DFT results

Within r²SCAN, AgBe2AlS4 (space group I-4) is found to have a mean atomic volume of 17 A^3/atom.

Li4MgZr3N6 (space group Cm) was studied in r²SCAN, where its mean atomic volume equals 11 A^3/atom.

Mo2SiSe2S4 (space group Cmm2) was studied in r2SCAN+rVV10, where its mean atomic volume equals 23 A^3/atom.

TlNbV2O8 (space group Pbcm) was studied in r²SCAN, where its mean atomic volume equals 15 A^3/atom.

Cd16PdTe16 (space group R3m) was studied in r²SCAN, where its mean atomic volume equals 34 A^3/atom.

As measured, LaCuO2 (R-3m) has a volume of 18.10 Å³/atom (diffraction). Within r²SCAN, LaCuO2 (space group P63/mmc) is found to have a mean atomic volume of 18 A^3/atom.

Within r2SCAN+rVV10, Cr22VReO72 (space group Cm) is found to have a mean atomic volume of 14 A^3/atom.

Within r2SCAN+rVV10, Sc3TaC3 (space group C2/m) is found to have a mean atomic volume of 14 A^3/atom.

Within r²SCAN, LiAgCdGeS4 (space group I-4) is found to have a mean atomic volume of 22 A^3/atom.

Cs4Mg3As2S2 (space group Cccm) was studied in HSE06+D3, where its mean atomic volume equals 34 A^3/atom.

As measured, NaNbO3 (R-3) has a volume of 12.83 Å³/atom (diffraction). ilmenite-type NaNbO3 (space group R-3) was studied in HSE06+D3, where its mean atomic volume equals 12 A^3/atom.

Within r²SCAN, Ca2C3H3IBr3 (space group P-3) is found to have a mean atomic volume of 22 A^3/atom.

Within r²SCAN, KHf3N4 (space group R3m) is found to have a mean atomic volume of 13 A^3/atom.

Within r2SCAN+rVV10, PdH2TeO6 (space group P1) is found to have a mean atomic volume of 10 A^3/atom.

Within HSEsol, Mg6Zn7SnTe7Se7 (space group R3) is found to have a mean atomic volume of 28 A^3/atom.

Within r²SCAN, KCu2Si2 (space group I4/mmm) is found to have a mean atomic volume of 17 A^3/atom.